{"compound": "HgZn3Se2Te2", "space_group": "R3m", "method": "Stillinger-Weber (force field)", "bulk modulus B_0 [GPa]": 67}
{"compound": "Ti3C2O", "space_group": "C2/m", "method": "MACE-MPA-0 (machine-learned potential)", "bulk modulus B_0 [GPa]": 251}
{"compound": "Cs2Rb2KCuSb2", "space_group": "R-3m", "method": "MACE-MPA-0 (machine-learned potential)", "bulk modulus B_0 [GPa]": 14}
{"compound": "LuBi3Mo4N12", "space_group": "C2", "method": "PET-OMAD-S (machine-learned potential)", "bulk modulus B_0 [GPa]": 79}
{"compound": "VHg5Ag2", "space_group": "I4/mmm", "method": "PET-OMat-S (machine-learned potential)", "bulk modulus B_0 [GPa]": 57}
{"compound": "B2 RuAl", "space_group": "Pm-3m", "method": "PBEsol", "bulk modulus B_0 [GPa]": 221, "lab value": "bulk modulus = 208 GPa (polycrystal, experimental column of Table 8)"}
{"compound": "RaMgSbH", "space_group": "P3m1", "system": "on the lattice of RaMgAsH", "method": "PBEsol", "bulk modulus B_0 [GPa]": 59}
{"compound": "YGe3", "space_group": "Cmcm", "system": "under 2 GPa pressure", "method": "HSE06", "bulk modulus B_0 [GPa]": 89}